Calculated properties

formula; space group; measured; method; mean atomic volume [Å3/atom]
CuO; P42/mmc; CuO (C2/c): volume = 10.13 Å³/atom (diffraction); DFT-PBE; 11.3